Calculations on Mn2CoNiGe2 [P-6m2] (-1% biaxial strain in the (0001) plane) with PBEsol yield a cell volume per atom of 11.8 A^3/atom.
Calculations on HgZn2Se3 [Immm] (at 7.5 GPa) with PET-OMAD-S (machine-learned potential) yield a cell volume per atom of 18.3 A^3/atom.
With PBE+D3(BJ), we obtain for BiS2 [C2/m, #12] a cell volume per atom of 23.2 A^3/atom.
With LDA, we obtain for bcc Ti a cell volume per atom of 16.0 A^3/atom. Measurements on it find a volume of 17.68 Å³/atom (298 K, diffraction).
With PET-OMat-S (machine-learned potential), we obtain for AlAs4GaIn2 [P3m1, #156] a cell volume per atom of 26.6 A^3/atom.
Calculations on CNa [I41/acd, #142] ((001) in-plane biaxial strain of +2.25%) with PBE yield a cell volume per atom of 18.7 A^3/atom. Experimentally, unstrained CNa (I41/acd) has a volume of 17.13 Å³/atom (diffraction).
Calculations on AlGa2O6Sc [R3, #146] ((0001) in-plane biaxial strain of -0.75%) with MACE-MPA-0 (machine-learned potential) yield a cell volume per atom of 10.0 A^3/atom.
With r²SCAN, we obtain for PbRuO3 [I4/mcm] a cell volume per atom of 12.4 A^3/atom.